Calculated properties

## Lu₂ScBiO₆ (R3)
r²SCAN+rVV10 results
volume: 13.6 Å³/atom

## LiGaSSe (I2₁2₁2₁), (010) in-plane biaxial strain of -3%
SevenNet-0 (machine-learned potential) results
lowest optical phonon at the zone centre (negative if imaginary): 81.38 cm⁻¹

## YAu₂AgGa₂ (P3̄m1)
DFT-PBEsol results
volume: 18.4 Å³/atom

## β-Ga2Se3 (Cc)
r²SCAN+rVV10 results
calculated smallest direct gap: 1.630 eV
expt.: band gap 2.28 eV (optical absorption edge)

## NbV₂Si (Ama2)
DFT-PBEsol results
density: 6.684 g/cm³
mean distance to the nearest neighbour: 2.433 Å
lattice constant a: 4.836 Å
lattice constant b: 6.776 Å
lattice constant c: 6.760 Å
mean distance from the V site to its 14 nearest neighbours: 2.786 Å

## FeNbF₆ (Fm3̄m)
DFT-r2SCAN results
density of states within about 0.2 eV of the Fermi level: 0.603 states/eV per atom
spin polarisation near the Fermi level: -100 %
largest spin moment on one atom: 3.696 μB

## KIrTe₂ (P3̄m1)
DFT-HSE06 results
energy of formation: -0.73 eV/atom

## Ga₂AlN₂P (Imm2), (100) in-plane biaxial strain of +0.5%
MACE-MPA-0 (machine-learned potential) results
energy relative to the unstrained cell: 0.469 meV/atom
mean in-plane stress, positive in tension: 1.075 GPa